Computed values

GFN1-xTB (tight binding) run on tetragonal Al2GaAs3 in No. 119, +1% (110) biaxial strain finished: lowest zone-center optical phonon frequency (negative if imaginary) = 58.68 1/cm
MACE-MPA-0 (machine-learned potential) run on Zr2SiGe in Pmmm finished: average volume per atom = 18.7 Å3/atom
PBEsol run on Bi2SSeTe, two-dimensional crystal (remark: doubtful) finished: ionization potential (IP) = 5.89 eV
r2SCAN run on monoclinic Cu3PS4 in No. 6 finished: unit-cell parameter a = 5.913 Å, length of lattice vector b = 3.945 Å, lattice constant c = 5.983 Å, density ρ = 4.164 g cm⁻³, average nearest-neighbor distance ⟨dNN⟩ = 2.173 Å, β (conventional cell) = 91.35 °
PBEsol run on monoclinic Cd3HgZnS5 in No. 8 finished: lowest zone-center optical phonon frequency (negative if imaginary) = 28.82 1/cm
PBE run on trigonal Se in No. 152 (remark: doubtful: it relaxed to a cell whose proportions differ from the given one's by over 8%) finished: Voigt–Reuss–Hill shear modulus = 7.86 GPa, Young's modulus (Voigt–Reuss–Hill average) = 18.82 GPa, C11 = 9.46 GPa, C12 = 2.40 GPa, C13 = 9.71 GPa; vs measured: shear modulus = 9 GPa, Young's modulus = 24 GPa, C11 = 18.7 GPa (hexagonal, single crystal, 300 K), C12 = 7.1 GPa (hexagonal, single crystal, 300 K), C13 = 20.2 GPa (single crystal)
r2SCAN run on Zr2TaNbS4Se4, two-dimensional crystal (remark: doubtful) finished: E_vac − EF = 5.26 eV
PBEsol run on B2 TiRu in No. 221 finished: N(E) within ~0.2 eV of EF = 0.254 states/eV per atom, average Fermi velocity = 7.363 10⁵ m/s
PBEsol run on InAlO3 in R3c, +1% biaxial strain in the (0001) plane finished: E_strained − E_unstrained = 2.693 meV/atom, avg. in-plane stress (+ = tension) = 4.477 GPa
PBEsol run on monoclinic SnWO5 in No. 6, -1.5% (001) biaxial strain finished: unit-cell parameter a = 3.737 Å, length of lattice vector b = 3.721 Å, lattice constant c = 6.731 Å, density ρ = 6.825 g cm⁻³, average nearest-neighbor distance ⟨dNN⟩ = 1.891 Å, distance from tin to the closest atom in its first coordination shell = 1.953 Å
GLLB-SC run on tetragonal BiYO2Te in No. 107, uniaxial [100] strain of +2.4%, laterally clamped finished: computed minimum direct energy gap = 2.217 eV
PBE run on cubic PdGe in No. 198 finished: average volume per atom = 16.2 Å3/atom; vs measured: PdGe (Pnma): volume = 15.75 Å³/atom (diffraction)